Task: estimate the SevenNet-l3i5 (machine-learned potential) result for Cu3Au-type SnPt3.
Answer: volume 16.8 Å³/atom
Experimentally, it has a volume of 16.00 Å³/atom (diffraction).

Q: What does DFT (PBE) give for monoclinic PtTi3Si4 (Pm) (+0.5% uniaxial strain along [010])?
A: The longest distance from Si to its first shell of neighbours is 2.828 Å and the mean transverse strain is -0.203 %.

Q: What does DFT (PBE) give for rhombohedral FeMgO2 (R-3m) (+0.8% biaxial strain in the (0001) plane)?
A: The net magnetic moment is 1.00 μB/atom.

Q: What does PET-OMAD-S (machine-learned potential) give for Hg5Se2Te3 (I-4m2)?
A: The formation energy is -0.15 eV/atom.

Task: estimate the PET-OMat-S (machine-learned potential) result for YCoAgB2 (I-4m2).
Answer: shear modulus (Hill average) 74.94 GPa, Young's modulus (Hill average) 192.9 GPa, elastic constant C11 205.7 GPa, elastic constant C12 133.0 GPa, elastic constant C13 104.2 GPa and elastic constant C33 266.0 GPa

Q: What does DFT (PBE) give for orthorhombic Ti2HfGeO8 (Imm2) (on the lattice of HfSn2GeO8)?
A: The computed smallest direct gap is 1.198 eV.

Q: What does MACE-MPA-0 (machine-learned potential) give for rhombohedral Ti4ZrN5 (R-3m) (+0.8% biaxial strain in the (0001) plane)?
A: The volume is 10.2 Å³/atom.

Q: What does DFT-LDA give for hexagonal ReWS4 (P-6m2)?
A: The density of states within about 0.2 eV of the Fermi level is 0.625 states/eV per atom and the largest spin moment on one atom is 0.000 μB.

Task: estimate the PBE+U result for TiVO4 (P21/m) (-3% uniaxial strain along [010]).
Answer: net magnetic moment 0.17 μB/atom

Q: What does DFT (PBEsol) give for orthorhombic MgNa2Se2 (Ibam)?
A: The shear modulus (Hill average) is 10.41 GPa, the Young's modulus (Hill average) is 27.63 GPa, the Poisson's ratio (Hill average) is 0.327, the longitudinal speed of sound in a polycrystal is 3.659 km/s and the transverse speed of sound in a polycrystal is 1.857 km/s.

Task: estimate the DFT (PBEsol) result for NdB6 (Pm-3m).
Answer: volume 9.9 Å³/atom
Measurements on NdB6 (Pm-3m) find a volume of 10.05 Å³/atom (diffraction).

Task: estimate the PET-MAD-S 1.6 (machine-learned potential) result for HfW2MoN4 (P-3m1) (-1.2% biaxial strain in the (11-20) plane).
Answer: volume 10.3 Å³/atom

Q: What does HSE06@PBE give for monoclinic Al2InAs3 (Cm) (on the lattice of InAl2P3)?
A: The computed smallest direct gap is 2.221 eV.

Q: What does DFT (PBE) give for tetragonal Al2YLaO6 (I-42m) (remark: doubtful)?
A: The hole mass (harmonic mean over directions) is 1.082 m_e.

Q: What does GFN1-xTB (tight binding) give for WMo3SSe7 (P3m1)?
A: The volume is 19.4 Å³/atom.

Q: What does r2SCAN meta-GGA give for w-boron nitride (P6_3mc) (remark: doubtful: it includes the strain energy of another functional's geometry)?
A: The formation energy is -1.30 eV/atom.
Experiment gives BN (P63mc) a formation enthalpy of -262 kJ/mol, or -1.36 eV/atom (w-BN (wurtzitic), 298 K, derived from measured w-BN to h-BN transformation enthalpy, differential scanning calorimetry).